Simulation summary

crystal & symmetry & system & theory & remark & magnetic moment [μ_B/atom] & observed \\
\hline
Al2 Cd6 Fe2 V3 & I$\bar{4}$3m, #217 & - & GGA-PBE & - & 0.45 & - \\
cubic SrRuO$_3$ & - & external pressure of 10 GPa & GGA-PBE & - & 0.31 & SrRuO3 (orthorhombic) at ambient pressure: saturation moment per atom 0.28 μB (low temperature) \\
NaSrNiF6 & P-31c & - & r²SCAN & - & 0.11 & - \\
In1 Mn2 Mo4 O17 & P$\bar{3}$m1, #164 & - & PBE+U & - & 0.36 & - \\
BiVN2F2 & Cmmm & +4.5% shear strain between [001] and [100] & revTPSS & - & 0.20 & - \\
Ge4 Ir3 La2 Mn3 & P2/m, #10 & +0.75% isotropic strain within the (001) plane & r²SCAN & - & 0.72 & - \\
Co1 Hf1 P1 & Pnma, #62 & - & GGA-PBE & - & 0.00 & - \\
Co2 Fe4 Ni1 Pt1 & C2/m, #12 & -1% isotropic strain within the (001) plane & GGA-PBE & - & 1.84 & - \\
Co1 Cu1 Ni2 & P4mm, #99 & -2% isotropic strain within the (001) plane & GGA-PBE & - & 0.65 & - \\
Mn8CN & Fm-3m & - & GGA-PBE & doubtful & 0.12 & - \\
As1 Mn1 Pt1 & F$\bar{4}$3m, #216 & FM ordering & GGA-PBEsol & - & 1.33 & - \\
FeNi & Pm-3m & - & AM05 & - & 1.74 & Fe0.5Ni0.5 (alloy, Fm-3m): saturation moment per atom 1.65 μB (magnetisation) \\
Mn2PBr & P3m1 & - & rVV10 & - & 0.05 & - \\
La4Fe5As8 & Amm2 & - & GGA-PBE & - & 0.14 & - \\
CaCdMn2Bi4 & Pmm2 & - & DFT-LDA & - & 0.02 & - \\
O3 Pb1 Ru1 & Pm$\bar{3}$m, #221 & - & revPBE & - & 0.36 & - \\
VHI & P63/mmc & at 6 GPa & DFT-LDA & - & 1.00 & - \\
Co7 Fe8 Ni1 & P4/mmm, #123 & external pressure of 9 GPa & GGA-PBE & doubtful & 2.20 & - \\
Fe1 In2 Ru1 & P4/mmm, #123 & external pressure of 6 GPa & GGA-PBEsol & doubtful & 0.50 & - \\
Co1 H3 Zr1 & Cmcm, #63 & -1.5% isotropic strain within the (001) plane & GGA-PBE & - & 0.14 & - \\
Cr1 O4 V1 & Cmcm, #63 & in the CrPO$_4$ lattice & GGA-PBEsol & - & 0.50 & - \\
F6 K1 Mn1 Na1 & P321, #150 & - & r²SCAN & - & 0.33 & - \\
Co3 Ni2 Pd1 & P3m1, #156 & - & revPBE & - & 1.16 & - \\
Ir1 O3 Ti1 & R3c, #161 & external pressure of 5 GPa & r²SCAN & - & 0.20 & - \\